With HSE06@PBE, we obtain for a two-dimensional (2D) nanosheet of ordered Bi2Te1.5Se1.5 a computed band gap Eg of 1.33 eV.
With MEAM (force field), we obtain for wurtzite AlN (P6_3mc, #186) (+2% uniaxial strain along [11-20], other dimensions held) a lowest optical phonon frequency at Γ (imaginary shown as negative) of 198.1 1/cm.
With MACE-MPA-0 (machine-learned potential), we obtain for Ta3Nb3CN5 (Cm, #8) a formation enthalpy of -0.99 eV/atom.
In experiments on Cu3Sn (Pmmn), the volume is 14.05 Å³/atom (diffraction). With PBE, we obtain for Cu3Sn (Pmmn, #59) a volume of 14.6 A^3/atom.
With PBE, we obtain for Cd2MgS2Se (Imm2) a hole effective mass (harmonic mean over directions) of 0.403 m0.
With PBEsol, we obtain for MgHfTiO5 (Amm2, #38) (-1% biaxial strain in the (100) plane) a longest Ti–X distance (X = first-shell neighbor) of 2.153 angstrom and a (100) out-of-plane strain of 0.738 %.
With PBE+D3(BJ), we obtain for Re3S4Cl (P-1) (+1.5% biaxial strain in the (001) plane) a volume of 20.5 A^3/atom.
In the lab, Ni3Fe (Cu3Au type, Pm-3m) shows an ordered moment of 2.97 μB (for Fe, ordered, neutron diffraction). With PBE, we obtain for Ni3Fe (Pmmn, #59) a density of states within about 0.2 eV of the Fermi energy of 0.855 states/eV per atom, a spin polarisation near the Fermi level of -61.33 % and a highest spin magnetic moment among all atomic sites of 2.743 Bohr magnetons.
With PBE, we obtain for CoNiGeSi (P2_1, #4) (+3% uniaxial strain along [010], other dimensions held) a density of states within about 0.2 eV of the Fermi energy of 0.481 states/eV per atom.
As measured, unstrained Cs2TeCl6 (Fm-3m) has a highest zone-centre phonon of 289 cm⁻¹ (single crystal, Raman). With PBEsol, we obtain for vacancy-ordered double perovskite Cs2TeCl6 (Fm-3m) (+2% biaxial strain in the (001) plane) (remark: without LO-TO splitting) a highest Γ-point phonon frequency of 277 1/cm.
Experimentally, NaBiO3 (R-3) has a volume of 14.31 Å³/atom (diffraction). Calculations on ilmenite NaBiO3 (R-3, #148) with SevenNet-l3i5 (machine-learned potential) yield a volume of 15.2 A^3/atom.
With rev-vdW-DF2, we obtain for GeBiSb3Te7 (P3m1, #156) (-1.5% biaxial strain in the (11-20) plane) an E_strain of 3.568 meV/atom and an average in-plane normal stress (+ tensile, − compressive) of -1.244 GPa.